Q: What does r2SCAN+D3(BJ) give for GeH3Cl (Cmc21, #36)?
A: The lowest optical phonon at the zone centre (negative if imaginary) is 49.65 cm⁻¹.

Q: What does HSE06 give for Pb3GeO8 (P-4m2, #115) (remark: doubtful)?
A: The calculated smallest direct gap is 1.012 eV.

Task: estimate the r2SCAN result for Cu2GaBTeSe3 (P1).
Answer: mean electron mass 0.14 electron masses

Task: estimate the r2SCAN result for AlGa4P4As (Imm2, #44) (biaxially strained by +0.8% in the (010) plane).
Answer: longest distance from Ga to its first shell of neighbours 2.439 Å and strain normal to the (010) plane -0.405 %

Q: What does EAM (force field) give for omega-phase Nb (uniaxially strained by +3% along [1-100])?
A: The lowest optical phonon at the zone centre (negative if imaginary) is -156.2 cm⁻¹.

Q: What does r2SCAN give for Al3AuLa2CaGe2 (Amm2, #38)?
A: The volume is 22.6 Å³ per atom.

Q: What does HSE06 give for Ni2Dy2Te (P-6m2, #187)?
A: The density of states within about 0.2 eV of the Fermi level is 0.328 states/eV per atom, the spin polarisation near the Fermi level is 40.81 % and the largest spin moment on one atom is 5.077 μB.

Q: What does PBEsol give for IrCsTe2 (R-3m, #166) (uniaxially strained by +1.5% along [0001])?
A: The energy relative to the unstrained cell is 0.952 meV/atom and the uniaxial stress, positive in tension is 0.679 GPa.

Task: estimate the r2SCAN result for TaV2SiC4 (P3m1) (-1% biaxial strain in the (10-10) plane).
Answer: lattice constant c 10.57 Å, density 6.416 g/cm³, mean distance to the nearest neighbour 1.937 Å, shortest distance from C to its first shell of neighbours 1.906 Å, longest distance from C to its first shell of neighbours 2.058 Å and strain normal to the (10-10) plane 0.823 %

Task: estimate the LDA result for BiGaRbH (P3m1, #156).
Answer: volume 25.6 Å³ per atom

Q: What does PBEsol give for Zn3CdS3Se (R3m, #160)?
A: The volume is 21.3 Å³ per atom.

Q: What does r2SCAN+D4 give for B2Se2ClF (Amm2, #38)?
A: The energy of formation is -0.96 eV per atom.

Task: estimate the PBEsol result for TiGe (P4/mmm, #123).
Answer: density of states within about 0.2 eV of the Fermi level 0.578 states/eV per atom and mean Fermi velocity 4.117 10⁵ m/s

Q: What does SevenNet-l3i5 (machine-learned potential) give for AuNaBa2O4 (P4/mmm, #123)?
A: The lowest optical phonon at the zone centre (negative if imaginary) is 58.29 cm⁻¹.

Q: What does PBE0+SOC give for InAl7As5Sb3 (R3m)?
A: The calculated band gap is 1.69 eV.

Q: What does TM give for HgAsOSe (C2, #5)?
A: The volume is 20.6 Å³ per atom.

Task: estimate the r2SCAN result for SnNi4Y (Cmmm, #65) (remark: without LO-TO splitting).
Answer: top optical phonon 310 cm⁻¹

Task: estimate the LDA result for wurtzite InP (remark: without LO-TO splitting).
Answer: top optical phonon 336 cm⁻¹
Experiment gives InP (zincblende, F-43m) a highest zone-centre phonon of 308.2 cm⁻¹ (4.2 K, quoted from earlier work).

Task: estimate the r2SCAN result for Ti2SSe3 (Pm).
Answer: calculated band gap 0.00 eV

Task: estimate the BEEF-vdW result for ZrPtS3Se (Cm) (remark: doubtful: it relaxed to a cell whose proportions differ from the given one's by over 8%).
Answer: volume 24.0 Å³ per atom

Q: What does HSE06 give for SnMg4Ge3N8 (P1, #1)?
A: The calculated band gap is 3.53 eV.

Task: estimate the PET-OMat-S (machine-learned potential) result for PtNdMgGe2 (I-4m2, #119).
Answer: shear modulus (Hill average) 48.56 GPa, Young's modulus (Hill average) 124.0 GPa, elastic constant C11 151.0 GPa, elastic constant C12 55.36 GPa, elastic constant C13 66.23 GPa and elastic constant C33 154.5 GPa

Q: What does r2SCANh give for HgAg2GeS2Te2 (C2, #5) (uniaxially strained by -1.5% along [010])?
A: The calculated band gap is 0.74 eV.

Task: estimate the rVV10 result for L12 Pd3Cr (remark: not the ground state).
Answer: energy of formation -0.03 eV per atom